Simulation summary

| Compound | Symmetry | System | Theory | Remark | Result | experiment |
|---|---|---|---|---|---|---|
| non-crystalline Al₂O₃ with 7.2 surface OH groups per square nanometer | - | reaction [C4H10O3P]* + Mo(cht)(CO)3 → [C4H10O3P]Mo(cht)(CO)2* + CO (Mo(cht)(CO)3 = tricarbonyl(cycloheptatriene)molybdenum) at a full inhibitor layer of butylphosphonic acid (bound by BuPO3H2 + OH* → PC4H10O3* + H2O; 5.4 per nm²), less one molecule per cell,, 1.11 nm² supercell, gas pressure 10 Pa | transition-state theory on HSE06-D3(BJ)//r2SCAN+rVV10 | not checked against measurements; one patch of a glass that a learned potential made; the reference layer relaxed to a lower form; the separated products may be too high; the slab has a lower form; with estimated vibrations | −kB d ln k_des/d(1/T) of the gaseous product at 250 °C 0.43 eV; decadic logarithm of the rate constant for release of the gaseous product from the surface in s⁻¹ at 250 °C 11.7 | - |
| an O vacancy near the interface of orthorhombic Hf0.5Zr0.5O2(100) on amorphous SiO2 | - | 0.3 Å into the orthorhombic Hf0.5Zr0.5O2 from interface 2, at a site bonded to 1 Hf + 1 Si + 1 Zr | HISS | one site in one model; shallow levels aren't counted; the defect moves or rebonds away from this site; a charge that is stable in HSE06 wasn't tried in r2SCAN | most stable charge state for EF at the valence band maximum of orthorhombic Hf₀.₅Zr₀.₅O₂ 2 e; favoured charge state with the Fermi level at the conduction band edge of orthorhombic Hf₀.₅Zr₀.₅O₂ -2 e | - |
| amorphous In-Ga-Zn-O (In:Ga:Zn = 4:1:1) | - | O atom (neighbours In at 2.10 Å (which has 6 O), In at 2.11 Å (5 O), Zn at 2.14 Å (4 O), In at 2.18 Å (4 O); 2.7 Å from the defect) at an O vacancy (charge 0; the missing O was bonded to 3 In and 1 Zn; nearest metals Zn at 1.9 Å, In at 2.0 Å, In at 2.1 Å, In at 2.3 Å and In at 3.7 Å) | r2SCAN with half a core hole | such values missed their lab check; a learned potential made the glass; it may ionize in a larger cell | O K-edge absorption onset shift relative to the same atom without the defect -0.87 eV; defect-induced shift of the same atom's O K-edge absorption centroid -0.16 eV | - |
| gallium zinc oxide (amorphous, 1 Ga per 5 Zn) | - | O atom (bonded to 4 Zn; 3.53 Å from the defect) at an O vacancy (charge +2; the missing O was bonded to 4 Zn; nearest metals Zn at 2.4 Å, Zn at 2.5 Å, Zn at 2.5 Å, Zn at 2.7 Å and Zn at 3.6 Å) | HSE06 on r2SCAN geometries | such values missed their lab check; a learned potential made the glass | C_Q(¹⁷O) 2.63 MHz | - |
| Al₂Au | Fm3̄m, #225 | diffusion of interstitial chlorine, at 1 bar Cl₂, assuming a dilute solution and no compound formation | r2SCAN + harmonic transition-state theory | not checked against measurements; the barrier differs much at the rougher settings that chose the path; reaching this path from the most stable site may cost more | log10 permeability in atoms/(m·s) at 100 °C -17.1; log10 permeability in atoms/(m·s) at 400 °C -1.5; log10 permeability in atoms/(m·s) at 800 °C 5.8 | - |
| Cu(acac) adsorbed on Al-terminated θ-CuAl2(001) | - | acac: acetylacetonate | rev-vdW-DF2 | this method missed its lab check; the surface itself rearranges | formation energy ΔEf with respect to solid copper and gaseous CH₄, H₂O and H₂ 3.20 eV | - |
| NbLiO₃ | R3c, #161 | LiNbO₃ prototype | GGA-PBEsol | - | a 5.135 angstrom; c 13.827 angstrom | a = 5.143, c = 13.844 Å (ferroelectric R3c, hexagonal setting, XRD) |
| product complex of the gas-phase reaction C6H5NH2 + Si(OH)3(Si(OH)3) → SiH(OH)3 + Si(OH)3(NHC6H5) | - | singlet; second reactant: a molecular model of an oxygen vacancy, which is an Si-Si bond; surface modeled: silica | ωB97X-D3(BJ) | - | length of the H–N bond that is cleaved in the reaction 3.16 angstrom; Mayer bond order of the reaction's scissile H–N bond 0.00; internuclear distance R(Si-Si) of the bond that undergoes scission 3.95 angstrom; bond order (Mayer) of the cleaving Si–Si bond 0.00; H–Si distance (bond formed in the reaction) 1.47 angstrom; Mayer bond order of the new H–Si bond made by the reaction 0.96 | - |
| vacuum-separated Hf₀.₅Zr₀.₅O₂ (001) slab containing 8 cation planes and constructed from the non-centrosymmetric orthorhombic structure (space group Pca2_1) | - | adsorbed OH⁻/H⁺ pairs at 1 per 26 Å² (anion on the positive face, cation on the negative), alternately stacked Hf and Zr planes, polar direction parallel to c | r2SCAN+rVV10 | not checked against measurements | film-center polar displacement along the bulk polar direction divided by the bulk polar displacement 109 %; size of the in-plane polar shift between the cation and anion sublattices in the middle of the film 0.003 angstrom; polar displacement of cations relative to anions at the film center, toward the positive surface 0.315 angstrom | - |
| SiH2(NHtBu)2 adsorbed on bare C54-TiSi2(001) | - | coverage 0.64 per nm², reacted: split into SiC8H21N2 (on Si and Ti) and H (on Si), 1 Si-H bond opened | r2SCAN+rVV10 | not checked against measurements; the thin slab distorts; the surface is metastable, as it has a lower form; other products may be lower | reactive chemisorption energy, gas-phase reference (negative = exothermic) -2.14 eV | - |
| TaAl₃ | I4/mmm, #139 | stoichiometric, D0_22 structure | r2SCAN + transition-state theory with r2SCAN vibrations | this method missed its lab check on diffusion in compounds; a lower path may exist | Ea of Al net-transport diffusivity (not tracer) at 300 °C, ∥ c 3.05 eV; base-10 logarithm of the net-transport diffusion coefficient of aluminum along [001], as distinct from its tracer value, in cm²/s at 100 °C -42.4; base-10 logarithm of the net-transport diffusion coefficient of aluminum along [001], as distinct from its tracer value, in cm²/s at 300 °C -28.0; base-10 logarithm of the net-transport diffusion coefficient of aluminum along [001], as distinct from its tracer value, in cm²/s at 400 °C -24.0; pre-exponential factor of the net-transport (non-tracer) diffusion coefficient of Al along the c axis 0.08 cm²/s; activation volume ΔV* of the net-transport diffusion coefficient of Al along c (not the tracer coefficient) 1.10 atomic volumes | - |
| gas-phase dissociative ionization e⁻ + TeMe(vinyl) → Te(vinyl) + CH3⁺ + 2 e⁻ | - | - | PBE0-D3(BJ)//ωB97X-D3(BJ) | not checked against measurements | thermochemical onset at 0 K 12.20 eV | - |
| rutile-phase TiO₂ with 2 substitutional Hf on the Ti sublattice per 8-formula-unit supercell | - | single quasi-random cell, stress σ = 0, SG P1, a ≤ b (ideal rutile axes) | GGA-PBEsol | the same calculation in r2SCAN+rVV10 missed its lab check; the cell is polar, so this may be a frozen ferroelectric's response; undoped rutile TiO2 comes out much too soft | soft-mode wavenumber along a 162 cm-1; frequency of the soft mode polarized along b 162 cm-1; soft phonon frequency for polarization along c 162 cm-1; ratio of the soft-mode dielectric strength to the ionic permittivity along a 0.11; soft-mode fraction of the ionic dielectric constant along b 0.47; Δε_soft/ε_ion along c 0.14 | - |
| HCHO on Ir(111) | - | - | rev-vdW-DF2 | this method missed its lab check; some starts fell apart, so it may be short-lived | adsorption energy E_ads (negative = bound) -1.08 eV; ΔEf (vs. CH₄(g), H₂O(g), H₂(g)) 1.26 eV | - |
| interstitial H in amorphous Ga-Zn-O with an Ga/Zn atomic ratio of 2/1 | - | 168-atom supercell, sample 2 | DD-PBE0 + transition-state theory with r2SCAN prefactors | a learned potential made the glass; the activation energy is too high, to judge by measurements | activation energy for defect diffusion (charge +1, 100–400 °C) 1.11 eV; log10 of the frequency factor D0 for diffusion in cm²/s, charge +1, 100–400 °C -1.8 | - |
| polar orthorhombic (Pca21) Hf0.5Zr0.5O2 with Ge on 6.25% of the cation sites | - | (111) film at +1% biaxial strain, one quasi-random Hf15Zr15Ge2O64 cell | HSE06 on r2SCAN+rVV10 geometries | not checked against measurements | calculated VBM–CBM gap (counting any defect levels) 5.57 eV | - |
| cubic In₂O₃ | - | carbon-nitrogen pair (C_O–N_O), charge +3, C1 symmetry, local vibrational mode: the 3rd highest of 7 | HSE06 at r2SCAN's lattice | its lab check passed, but had no case like this | harmonic frequency ω 1036 cm-1 | - |
| WSi₂ (C11b), (109)[010] symmetric tilt grain boundary | - | - | GGA-PBEsol | not checked against measurements | work of separation (W_sep) 3.71 J m-2 | - |
| clean Si(001)-(2×1) surface, εxx = εyy = +3.0% | - | reaction PH3(g) → PH2* + H* (dissociative adsorption) at the two atoms of one dimer (bare Si and bare Si), surface cell area 2.51 nm² | r2SCAN+rVV10 | not checked against measurements | adsorption energy prior to reaction, negative for binding -1.29 eV; reaction energy ΔE, separated reactants → product -2.45 eV | - |
| bare Pt(111) | - | ordered monolayer of the thiol C12H26S (R-SH → RS* + ½ H2, R = dodecyl), 3.75 molecules per nm², 1 per cell | optB88-vdW on rev-vdW-DF2 geometries | not checked against measurements; noisy by about 0.05 eV | substrate workfunction (WF) before SAM deposition 5.98 eV | - |
| Si(nPr)(OMe)3 adsorbed on amorphous HfO2 with 6.7 OH per nm² | - | 0.42 intact molecules per nm² | r2SCAN+rVV10 | not checked against measurements; one small patch, and a learned potential made the glass | adsorption energy (negative if bound) -1.53 eV | - |
| ZnGaInO₄ | P2/m, #10 | hafnium-lithium pair (Hf_In–Li_Zn), Ga and Zn ordered in rows, charge 0, on the In site with 6 O at 2.17 to 2.23 Å, atom: Hf with 7 O at 2.03 to 2.35 Å, part of the defect | PBEsol ΔSCF on r2SCAN geometries | such values missed their lab check, which had only other elements; the frozen core may make Hf's shifts 10 to 20% too large | ΔEB(Hf 4f) relative to Hf_Ga (q = +1) -0.08 eV | - |
| clean NiSi(010) surface (indexed in Pnma with b as the shortest axis) | - | surface Ni atom (bonded to 4 Si, and to C and Zn of the adsorbate; 0.3 Å above the adsorbate-free surface's top heavy atom) beside intact adsorbed ZnMe2, adsorbed at a surface density of 0.89 × 10¹⁴ per cm² | r2SCAN ΔSCF on r2SCAN+rVV10 geometries | its lab check passed, but had no case like this; the thin slab distorts; the surface is metastable, as it has a lower form; at best metastable, as a reacted form is lower | Ni 2p3/2 CLS relative to the substrate component -0.87 eV; Ni 2p3/2 core-level shift excluding final-state screening, relative to the same line of the substrate -0.77 eV; final-state contribution to the Ni 2p3/2 core-level shift relative to the substrate peak -0.10 eV | - |
| the Σ5 (210)[001] symmetric tilt grain boundary in fcc Cu | - | pulled along its normal at 0 K with the lateral lattice held, 30-site bicrystal 3.6 Å across at its narrowest with boundaries 12 Å apart, 450 eV cutoff | r2SCAN meta-GGA | - | mean lateral stress (at the highest normal stress, tension positive) 13.2 GPa; shear stress on the boundary plane (at the highest normal stress) 0.0 GPa | - |
| surface reaction CC(C)CHCHCC_ads → CCHCHC(C)C_ads + C_ads over Ru(101̄5) | - | - | rev-vdW-DF2 | - | stretched C–C distance of the dissociating bond in the transition state 2.01 angstrom; absolute value of the transition-state imaginary frequency, frozen slab 214 cm-1; net adsorbate charge at the transition state from Bader analysis -1.69 e; zero-point vibrational energy correction to the forward reaction barrier -0.02 eV | - |
| hydroxylated (101) surface of α-cristobalite SiO₂, 4.9 OH nm⁻², all single silanols | - | reaction O-Si(nPr)(OMe)2* + H2O → O-Si(nPr)(OH)(OMe)* + MeOH (co-reactant's ligand exchange; following O-H* + Si(nPr)(OMe)3 → O-Si(nPr)(OMe)2* + MeOH; the grafted Si is bonded to one O of the surface), surface cell area 1.63 nm² | RPBE//r2SCAN+rVV10 | r2SCAN+rVV10 missed its lab check on barriers; a higher saddle may lie on the way | Ea from the adsorbed state 1.59 eV; relative energy of the transition state (zero = separated reactants) 1.26 eV; Ea,rev (from adsorbed products) 1.38 eV | - |
| cubic GaP | - | hydrogen substituting for phosphorus (H_P), each chemical potential set to the energy per atom of the pure element | r2SCAN with HSE06 band edges | not checked against measurements | ΔHf (EF = E_VBM + Eg/2) 3.46 eV; preferred defect charge q with the electron chemical potential at mid-gap 0.00 e | - |
| the gas-phase reaction HfCl3(NMe2) → HfCl2(NMe2) + Cl | - | - | CCSD(T)//PBE0-D3(BJ) | not checked against measurements | ΔH_diss(298 K) of the bond 509.3 kJ/mol | - |
| amorphous Al2O3 on amorphous SiO2 | - | mean line of the regular O atoms inside the amorphous SiO2 in a stack | PBEsol on HSE06 geometries | one small model of the interface | standard deviation of the site-resolved initial-state O 1s XPS shifts 0.16 eV | - |
| amorphous In-Ga-Zn oxide (In:Ga:Zn = 5:1:3) | - | Zn atom (bonded to 4 O at 1.94 to 2.00 Å), defect-free, quenched sample 3 | r2SCAN with semicore states | such values missed their lab check; a learned potential made the glass | ⁶⁷Zn quadrupolar coupling constant C_Q 13.2 MHz | - |
| gas-phase reaction GeMe3(SH) → GeMe3 + SH | - | - | ωB97M(2)//PBE0-D3(BJ) | not checked against measurements | ΔH_diss(298 K) of the bond 354.0 kJ/mol | - |
| Si–O bond cleavage in Si(OSiH₃)(OH)₂-OH (a cluster model of SiO₂) by HF together with H₃O⁺ in aqueous solution | - | associative reaction path, 1 M etchant as a preformed complex, 3 added explicit waters | ωB97M-V/SMD//B3LYP-D4 | this method missed its lab check | reactant-complex free energy at 25 °C, referenced to the free reactants 30.2 kJ/mol; ΔG(separated reactants → TS1) for Si-F formation with 3 H transfers at 25 °C 63.8 kJ/mol; free energy ΔG of the reaction intermediate referenced to infinitely separated reactants (adduct, 25 °C) 15.5 kJ/mol; ΔG_TS2 relative to the free reactants (Si-O breaking, T = 25 °C) 23.1 kJ/mol; free energy of the product complex with respect to the isolated reactants at 25 °C -8.0 kJ/mol | - |